DFT results

Crystal	Space group	Case	Functional	Remark	Result	experimental value
bct silicon	#139	under uniaxial strain of +1.5% in the [001] direction, other dimensions fixed	WC	doubtful: the gap is so narrow that the bands may be crossed or inverted	calculated bandgap energy 0.14 eV	unstrained Si (phase not stated): band gap = 1.1 eV (indirect, bulk)
ZrVIr	#74	-	DFT (PBEsol)	-	calculated bandgap energy 0.00 eV	-
Sn₄S₅Se₃	#6	-	DFT-LDA	doubtful	m_e* 0.36 m0	-
Ti₃TaIn₂	#123	10 GPa	r2SCAN meta-GGA	-	relative volume variation -7.069 %	-
CSi₃	#164	-	DFT (PBEsol)	-	volume per atom 14.5 Å3/atom	-
InSn	#194	-	DFT (PBEsol)	-	DOS near E_F (about ±0.2 eV) 0.507 states/eV per atom	-
BaTiS₃ (barium titanium sulfide)	#65	-	DFT (PBEsol)	-	calculated bandgap energy 0.00 eV	BaTiS3 (hexagonal room-temperature phase, P63cm): band gap = 0.3 eV (300 K, scanning tunnelling spectroscopy)
ScRhGa	#187	-	HSE06 hybrid DFT	-	elastic tensor component C13 59.65 GPa; elastic tensor component C33 183.1 GPa; elastic tensor component C44 31.64 GPa; Poisson's ratio (Hill) 0.361; longitudinal wave velocity of the polycrystalline aggregate 5.077 km s⁻¹; polycrystalline transverse sound velocity 2.371 km s⁻¹	-
Mo₂IrSi₃	#123	under biaxial strain of +3% in the (110) plane	AM05	-	volume per atom 13.7 Å3/atom	-
LaCuTe	#187	-	r2SCAN+rVV10	-	formation enthalpy -0.91 eV/atom	-
LiSrSb	#194	-	HSE06 hybrid DFT	-	formation enthalpy -1.08 eV/atom	-
Mg₂SeTe	#166	-	DFT (PBEsol)	-	min. optical phonon freq. at Γ (imag. as negative) 78.44 1/cm	-
RbKLi2Se2	P4mm	-	WC	-	formation enthalpy -1.21 eV/atom	-
CsCaBN2	I-4m2	-	DFT (PBEsol)	doubtful	direction-averaged optical dielectric constant 3.594; static refractive index n(0) averaged over directions 1.896	-
Rh2O3(II)-type gallium(III) oxide	-	+2% uniaxial strain parallel to [001]	DFT (PBEsol)	-	volume per atom 9.5 Å3/atom	unstrained Ga2O3 (C2/m): volume = 10.44 Å³/atom (273 K, diffraction)
Ag₂CuAl₃	#156	-	r2SCAN meta-GGA	-	phonon contribution to the basal-plane electrical resistivity at 300 K 7.196 μΩ·cm; c-axis electron-phonon resistivity at 300 K 7.892 μΩ·cm; electron-phonon mass enhancement parameter λ 0.322; electronic MFP λ_e (T = 300 K) 16.80 nm	-
monoclinic silicon arsenide	-	1.5 GPa	r2SCAN+D3(BJ)	without LO-TO splitting	highest optical phonon frequency at Γ 530 1/cm	-
GeSi₇	#215	+2.4% uniaxial strain parallel to [111]	B1WC	-	calculated bandgap energy 0.96 eV	-
CaAlAsO	#186	-	DFT (PBEsol)	-	Θ_D (elastic) 434.2 K	-
Sr₃ZnN	#221	-	DFT-LDA	-	DOS near E_F (about ±0.2 eV) 0.709 states/eV per atom	-
PdCu₃	#139	-	r2SCAN meta-GGA	-	electrical resistivity at 300 K 2.2 μΩ·cm	-
In₄AsSb₃	#25	under biaxial strain of -2% in the (001) plane	DFT (PBEsol)	-	volume per atom 32.3 Å3/atom	-
MgMnPd₄Au₂N₂	#139	-	PBEsol+DMFT	not the ground state	calculated bandgap energy 0.00 eV	-
Mg₃GeN₃	#148	-	r2SCAN+SOC	-	volume per atom 13.3 Å3/atom	-
HfRuAl₂	#216	with the lattice vectors of TiRuAl₂	DFT (PBEsol)	-	calculated bandgap energy 0.26 eV	-
Ba₃SrCa₂S₆	#8	-	r2SCAN meta-GGA	-	static ε_r 12.4	-
ilmenite-type LN	#148	(112̄0) biaxial strain, ε_∥ = +2%, ε_⊥ = 0	HSE06 hybrid DFT	-	average nearest-neighbour interatomic distance 1.937 Å; shortest O–neighbor distance in the first coordination shell 1.875 Å; longest O–neighbour distance in the first coordination sphere 2.333 Å	-
Eu₂BiSb₂	#71	-	HSE06 hybrid DFT	without LO-TO splitting	highest optical phonon frequency at Γ 135 1/cm	-
In₃P₂Sb	#156	-	r2SCAN meta-GGA	without LO-TO splitting	highest optical phonon frequency at Γ 319 1/cm	In3P2Sb (alloy, F-43m): highest zone-centre phonon = 295 cm⁻¹ (film, room-temperature Raman scattering)
PbCd2S3	Imm2	-	r2SCAN meta-GGA	-	min. optical phonon freq. at Γ (imag. as negative) 26.88 1/cm; direction-averaged optical dielectric constant 5.830; static refractive index n(0) averaged over directions 2.414	-
In₃AlAs₂Sb₂	#25	+2% uniaxial strain parallel to [010]	evGW@r2SCAN	-	calculated E_g (direct) 0.455 eV	-
zinc-blende aluminum nitride	-	8 GPa	PBE0	-	calculated E_g (direct) 6.894 eV	AlN (F-43m): smallest direct gap = 5.93 eV (film, spectroscopic ellipsometry)